Poisson's ratio, by material and method

perovskite KCoF3: calculated: PBE+U 0.292; LDA 0.325; r2SCAN+U 0.29 | experiment: 0.294 (cubic perovskite, 298 K, Hill average of measured single-crystal elastic constants, ultrasonic pulse); 0.297 (perovskite, 298 K, Hill average of measured single-crystal constants, ultrasonic pulse)
magnesite (MgCO3) (R-3c): calculated: HSE06 0.248; PBEsol 0.253; r2SCAN 0.246 | experiment: 0.251 (calcite type, 298 K, Hill average of single-crystal stiffnesses, ultrasonic pulse)
(NH4)2SnCl6 (Fm-3m): calculated: r2SCAN+rVV10 0.28 | experiment: 0.24 (292 K, Hill average of single-crystal elastic constants)
Mg3Al2Si3O12 (Ia-3d): calculated: PBE 0.277; LDA 0.279; r2SCAN 0.27 | experiment: 0.28 (pyrope garnet); 0.274 (295 K, Voigt-Reuss-Hill average of measured elastic constants); 0.27 (pyrope, 298 K)
Pb5Ge3O11 (P3): calculated: PBE 0.245; PBEsol 0.26; LDA 0.265 | experiment: 0.248 (trigonal, single crystal, 298 K, Hill average of single-crystal constants, adiabatic, resonance); 0.249 (trigonal, single crystal, 298 K, Hill average of single-crystal constants, adiabatic, ultrasonic pulse)
Cr3Si (Pm-3n): calculated: PBE0 0.201; PBE 0.239; HSE06 0.205 | experiment: 0.286
nantokite (CuCl): calculated: r2SCAN 0.423; PBE0 0.389; PBEsol 0.422 | experiment: 0.396 (zincblende, Hill average from single-crystal stiffnesses, ultrasonic pulse)
wurtzite ZnS (P63mc): calculated: HSE06 0.302; PBE0 0.303; LDA 0.314 | experiment: 0.31 (single crystal)
monoclinic LaPO4: calculated: PBE 0.301; HSE06 0.297; r2SCAN 0.3 | experiment: 0.28 (monazite)
tongbaite (Cr3C2): calculated: PBEsol 0.274; r2SCAN 0.21; OFR2 0.275 | experiment: 0.28; 0.22 (orthorhombic)
α-CuInSe2: calculated: LDA 0.341; PBEsol 0.34; PBE 0.321 | experiment: 0.35 (polycrystal, 295 K, from pulse-echo speeds of sound)
tetragonal BaTiO3 (P4mm): calculated: HSE06+D3 0.225 | experiment: 0.332 (tetragonal, polycrystal, 293 K, isotropic average from single-crystal data)